[PET-OMat-S (machine-learned potential)] tin(II) selenide (SnSe), ultrathin sheet, in the GeSe lattice: wavenumber of the lowest-lying optical phonon at the Brillouin zone centre (negative if imaginary) = 25.52 cm^-1
[GGA-PBEsol] GaScGeSiO7 (P1), under biaxial strain of -2% in the (001) plane: ε(0) = 12
[r²SCAN] Cu2PdO4 (I4_1/a), in the NiCu2O4 lattice: density of states within about 0.4 eV of the Fermi energy = 0.371 states/eV per atom
[GGA-PBE] Nb2Ta2Ti3N7 (R3m), at a pressure of 12 GPa: density of states within about 0.4 eV of the Fermi energy = 0.413 states/eV per atom
[HSE06@PBE] Al2CdGeO6 (R3): theoretical minimum direct energy gap = 4.276 eV
[GGA-PBEsol] Sn2Ge5Te7 (C2/m): mass density = 6.538 g/cm³, ⟨dNN⟩ = 2.948 Å, lattice constant a = 18.49 Å, unit-cell edge length b = 4.246 Å, unit-cell parameter c = 10.43 Å, angle β between the conventional lattice vectors a and c = 112.1 degrees
[PET-OMAD-S (machine-learned potential)] Al2Mo (I4_1/amd): formation enthalpy = -0.2 eV per atom
[r²SCAN] silicon phosphide (SiP), ultrathin sheet, both in-plane lattice constants changed by +1%: mh* (harmonic average over directions) = 1.459 m_0
[GGA-PBEsol] Bi3LaO8 (Cm), under biaxial strain of +4.5% in the (100) plane: average volume per atom = 16 Å^3/atom
[GGA-PBE] YInAl2O6 (R32), -3% biaxial strain in the (0001) plane: lattice constant a = 5.110 Å, unit-cell parameter c = 13.10 Å, mass density = 5.948 g/cm³, ⟨dNN⟩ = 1.928 Å, shortest In–X distance (X in the first shell) = 2.085 Å, longest In bond length in the first coordination shell = 2.085 Å
[HSE06@PBE] Li6F5Br (P2/m), at a pressure of 2 GPa: theoretical minimum direct energy gap = 4.482 eV
[PET-OMat-S (machine-learned potential)] Cu2Cr2C (P4/mmm) (remark: not the ground state): elastic stiffness coefficient c44 = 83.62 GPa, Poisson's ratio from the Hill-averaged bulk and shear moduli = 0.251, longitudinal sound speed in the polycrystalline material = 6.050 km s⁻¹, transverse elastic wave velocity in the polycrystal = 3.487 km s⁻¹, Debye temperature from elastic constants = 507.6 K
[GGA-PBE] calcium digermanide (CaGe2) (I4/mmm): incompressibility = 50 GPa
[GGA-PBEsol] Bi2Mg2Sr (P-3m1), +2.4% [11-20] uniaxial strain: lattice constant a = 4.798 Å, unit-cell parameter c = 7.845 Å, mass density = 5.799 g/cm³, ⟨dNN⟩ = 3.024 Å, shortest Bi–X distance (X in the first shell) = 2.932 Å, longest Bi bond length in the first coordination shell = 2.960 Å
[PET-OMat-S (machine-learned potential)] Ni9Fe2Mn (P-3m1), +3% [11-20] uniaxial strain: strain energy per atom = 6.753 meV per atom, uniaxial tensile stress (negative in compression) = 6.166 GPa
[GGA-PBEsol] zinc-blende ZnSe (F-43m): theoretical minimum direct energy gap = 1.354 eV [experiment: band gap 2.69 eV (bulk, UV-Vis absorption)]
[r2SCAN+rVV10] palladium diselenide (PdSe2) (Pa-3): density of states within about 0.4 eV of the Fermi energy = 0.540 states/eV per atom
[PBE+D3(BJ)] Sb4S3Se3 (Pmc21), +3.6% uniaxial strain along [001]: average volume per atom = 25 Å^3/atom
[GGA-PBE] MnLiF3 (R-3c) (remark: not the ground state): magnetization M = 1.0 μ_B/atom
[r²SCAN] inverse spinel magnesium orthostannate (Imma) (remark: doubtful): mh* (harmonic average over directions) = 2.103 m_0
[GGA-PBE] Co7Ru (Cmm2) (remark: doubtful): magnetization M = 1.4 μ_B/atom
[GGA-PBEsol] Pd2Pt3Fe (Pmmm) (remark: doubtful: the average over energy may be far from the value at the Fermi level itself, and can even change the other way): density of states within about 0.4 eV of the Fermi energy = 1.195 states/eV per atom, spin polarization near the Fermi level = -11.94 %
[SCAN] AuLi3O (Pm-3m): incompressibility = 58 GPa
[GGA-PBEsol] delafossite CuScO2 (R-3m), +2.4% [0001] uniaxial strain: wavenumber of the lowest-lying optical phonon at the Brillouin zone centre (negative if imaginary) = 136.5 cm^-1, ε∞ (isotropic average) = 6.093, n_avg (long-wavelength limit, mean over directions) = 2.468, birefringence (ne − no) = -0.147
[LDA] fcc metallic lithium: incompressibility = 15 GPa [experiment: Li (bcc, Im-3m): bulk modulus 11.8 GPa]
[SevenNet-l3i5 (machine-learned potential)] CsCl-type nickel titanium: average volume per atom = 14 Å^3/atom [experiment: TiNi (P21/m): volume 13.73 Å³/atom (diffraction)]
[LDA] Pb3Ge (C2/m): formation enthalpy = 0.1 eV per atom
[WC] L10 PdMn (P4/mmm) (remark: not the ground state): density of states within about 0.2 eV of the Fermi energy = 0.438 states/eV per atom, mean carrier speed at the Fermi energy = 5.689 10⁵ m/s, spin polarization near the Fermi level = -37.42 %, maximum local spin moment = 3.922 μB [experiment: PdMn (CuAuI type, P4/mmm): ordered moment 4.4 μB (for Mn, 298 K, neutron diffraction)]
[PET-MAD-S 1.6 (machine-learned potential)] SnCs4PCl3 (P-6m2): wavenumber of the lowest-lying optical phonon at the Brillouin zone centre (negative if imaginary) = -67.50 cm^-1
[EAM (force field)] Al5CuAg4 (P-6m2), -0.75% [0001] uniaxial strain (remark: doubtful: it relaxed to a cell whose proportions differ from the given one's by over 8%): strain energy per atom = 0.334 meV per atom, uniaxial tensile stress (negative in compression) = -0.885 GPa
[LDA] rock-salt lead(II) telluride, under biaxial strain of +1% in the (001) plane, other dimensions fixed: strain energy per atom = 2.720 meV per atom, average in-plane stress (tensile positive) = 1.327 GPa
[PET-OMat-S (machine-learned potential)] ReWO6 (P4/mmm) (remark: without LO-TO splitting): maximum zone-center phonon frequency (no LO-TO splitting) = 884 cm^-1